Calculated properties

Q: What does DFT (PBE) give for the (100) surface of Pt2Be (space group Fm-3m) (another cut)?
A: The work function Φ is 5.04 eV.

Task: estimate the DFT (r2SCAN) result for a (001)-oriented surface of SnZrTe (space group P4/nmm, no. 129).
Answer: work function Φ 4.71 eV

Task: estimate the r²SCAN+rVV10 result for a (310)-oriented surface of SnLa$_{4}$ (space group I4/m, no. 87).
Answer: work function Φ 2.98 eV

Q: What does r²SCAN+rVV10 give for a (001)-oriented surface of La$_{4}$CaN$_{4}$H (space group I4/m, no. 87)?
A: The work function Φ is 2.42 eV.

Task: estimate the DFT (r2SCAN) result for a (110)-oriented surface of L10 CdPd.
Answer: work function Φ 4.19 eV

Task: estimate the DFT (PBE) result for the (10-10) surface of BaHfSe3 (space group P63/mmc).
Answer: work function Φ 4.27 eV

Task: estimate the DFT (r2SCAN) result for a (100)-oriented surface of PtPdMg (space group Cmmm, no. 65).
Answer: work function Φ 4.51 eV

Q: What does DFT (r2SCAN) give for a (100)-oriented surface of RhYSi$_{3}$ (space group I4mm, no. 107)?
A: The work function Φ is 4.13 eV.

Task: estimate the DFT (PBE) result for a (10-11)-oriented surface of AlB2-type Al$_{2}$Th.
Answer: work function Φ 3.96 eV

Q: What does DFT (r2SCAN) give for a (211)-oriented surface of AgPdY$_{2}$ (space group Fm-3m, no. 225)?
A: The work function Φ is 3.18 eV.

Experiment gives the (100) surface of Au (Fm-3m) a work function of 5.22 eV ((100) face).
Task: estimate the DFT (PBE) result for a (100)-oriented surface of Au.
Answer: work function Φ 5.10 eV

Q: What does DFT (PBE) give for a (101)-oriented surface of AlIrCa (space group Pnma, no. 62)?
A: The work function Φ is 2.84 eV.